DFT results

DFT-r2SCAN run on monoclinic La2Pt2Ga3Ge3 (space group C2) finished: density of states within about 0.4 eV of the Fermi energy = 0.280 states/eV per atom, E_mix (ref. LaPtGa3 and LaPtGe3, both I4mm) = -24.47 meV/atom
r2SCAN+SOC run on tetragonal Sr2Sc2Bi2S (space group I4/mmm), neutral S vacancy defect, 35-atom host supercell, chemical potentials taken from the elemental phases (remark: doubtful: it includes the strain energy of another functional's geometry) finished: defect formation energy = 4.0 eV
PET-OMat-S (machine-learned potential) run on tetragonal Ca3Pd2Ag (space group P4/mmm), (110) facet, film 5.0 angstroms in thickness finished: γ_surf = 0.6 J/m²
vdW-DF2 run on orthorhombic CdHg2SSe2 (space group Cmc2_1), (100) facet, film 12.8 angstroms in thickness (remark: doubtful: it includes the strain energy of another functional's geometry) finished: γ_surf = 0.2 J/m²
r2SCAN+rVV10 run on tetragonal Pb3Sn2S4Se (space group I4mm), Sn-site Sb (next to 2 S and 4 Se), substitution level 1/10 finished: calculated occupied-unoccupied gap = 0.000 eV
r2SCAN+D4 run on hexagonal ordered Na0.5Li0.5O (space group P6_3/mmc), (11-20) facet, film 6.6 angstroms in thickness finished: electron affinity = 1.4 eV
r2SCAN+rVV10 run on hexagonal Mg3BN3 (space group P6_3/mmc), B-site Pd, substitution level 1/8 finished: total spin moment per cell = 1 μ_B, largest on-site spin moment = 0.587 μ_B
DFT-r2SCAN run on GaAlS3 (space group Pnma) finished: volume per atom = 21 A^3/atom
DFT-HSE06 run on tetragonal MnAl (space group P4/mmm), (101) facet, film 8.5 angstroms in thickness finished: net magnetic moment μ = 1.8 Bohr magnetons per atom
DFT-PBEsol run on monoclinic LaNiO3 (space group C2/c), (010) facet, film 8.2 angstroms in thickness finished: γ_surf = 1.2 J/m²
DFT-PBEsol run on hexagonal Cu5Si (space group P-62m), neutral Si vacancy defect, 36-site supercell finished: density of states within about 0.4 eV of the Fermi energy = 0.306 states/eV per atom
DFT (LDA) run on MgLaSn (space group P63/mmc), Ag substituting for Mg, 1 in 12 finished: density of states within about 0.4 eV of the Fermi energy = 0.508 states/eV per atom
DFT-r2SCAN run on tetragonal Mg2PdZn5 (space group I4/mmm), Mg-site Mn, substitution level 1/8 finished: density of states within about 0.4 eV of the Fermi energy = 0.309 states/eV per atom, spin polarization around the Fermi energy = -10.96 %, largest on-site spin moment = 3.859 μ_B
DFT-r2SCAN run on hexagonal ScCuGe (space group P-62m), (10-10) facet, film 11.1 angstroms in thickness finished: nearest-neighbor distance averaged over all atoms = 2.577 angstrom, film thickness t from the outermost nuclear positions = 10.15 angstrom, shortest interatomic distance d_min = 2.478 angstrom
DD-r2SCANH run on orthorhombic MgGeN2 finished: calculated maximum bandgap in the neighbourhood of the Fermi energy = 4.786 eV, calculated occupied-unoccupied gap = 4.786 eV; vs experimental value: MgGeN2 (Pna21): band gap = 4.28 eV (film, optical transmittance)
PET-OMat-S (machine-learned potential) run on tetragonal BaRuIrGe2 (space group I-4m2) finished: bulk modulus B = 60 GPa